First-principles data

Formula & Space group & Case & experimental value & Functional & Result \\
\hline
Ti4In3 & P6/mmm & - & - & r2SCAN meta-GGA & electronic density of states near the Fermi level (within about 0.2 eV) 0.518 states/eV per atom \\
monoclinic InAl3N2As2 & Cm & in the unit cell of GaAl3N2As2 & - & r2SCAN meta-GGA & electronic density of states near the Fermi level (within about 0.2 eV) 0.036 states/eV per atom \\
tetragonal YZnIn5 & P4/mmm & - & - & r2SCAN+SOC & electronic density of states near the Fermi level (within about 0.2 eV) 0.394 states/eV per atom \\
TiCr5 & C2/m & -2.4% biaxial strain in the (010) plane, other dimensions held & - & r2SCAN+rVV10 & electronic density of states near the Fermi level (within about 0.2 eV) 0.593 states/eV per atom \\
La2PtCu & Amm2 & - & - & DFT (PBEsol) & electronic density of states near the Fermi level (within about 0.2 eV) 0.965 states/eV per atom; average Fermi velocity 3.606 10⁵ m/s; arithmetic mean of the Voigt and Reuss shear moduli 16.17 GPa; Hill Young's modulus EH 45.12 GPa; Hill-averaged Poisson ratio 0.396; vL (polycrystal) 3.191 km s⁻¹ \\
trigonal Hf6N2O & P-31m & P = 2.5 GPa & - & r2SCAN meta-GGA & electronic density of states near the Fermi level (within about 0.2 eV) 0.628 states/eV per atom \\
hexagonal MnCoGe & P63/mmc & - & ordered moment 2.4 μB (hexagonal Ni2In-type, for Mn, NMR) & HISS & electronic density of states near the Fermi level (within about 0.2 eV) 0.316 states/eV per atom; spin polarization near EF -20.83 %; largest on-site spin moment 4.116 μ_B \\
cubic Hf2MnPd & Fm-3m & - & - & HSE06 hybrid DFT & electronic density of states near the Fermi level (within about 0.2 eV) 0.843 states/eV per atom; average Fermi velocity 3.470 10⁵ m/s; arithmetic mean of the Voigt and Reuss shear moduli 68.35 GPa; Hill Young's modulus EH 179.8 GPa; elastic tensor component C11 251.4 GPa; elastic tensor component C12 118.2 GPa \\
rhombohedral SrNiAuCd & R3m & (11-20)-plane biaxial strain: +1.5% & - & DFT-LDA & electronic density of states near the Fermi level (within about 0.2 eV) 0.473 states/eV per atom; average Fermi velocity 5.274 10⁵ m/s; E(ε) − E(0) 2.317 meV atom⁻¹; average in-plane stress (tensile positive) 1.181 GPa \\
Au4CuIn & P3m1 & - & - & WC & electronic density of states near the Fermi level (within about 0.2 eV) 0.268 states/eV per atom \\
GaTiO & P4/nmm & - & - & DFT (PBEsol) & electronic density of states near the Fermi level (within about 0.2 eV) 0.488 states/eV per atom \\
TaIr2Ga & I4/mmm & - & - & DFT (PBEsol) & electronic density of states near the Fermi level (within about 0.2 eV) 0.274 states/eV per atom; average Fermi velocity 4.072 10⁵ m/s; arithmetic mean of the Voigt and Reuss shear moduli 88.65 GPa; Hill Young's modulus EH 240.5 GPa; elastic tensor component C11 343.5 GPa; elastic tensor component C12 266.8 GPa \\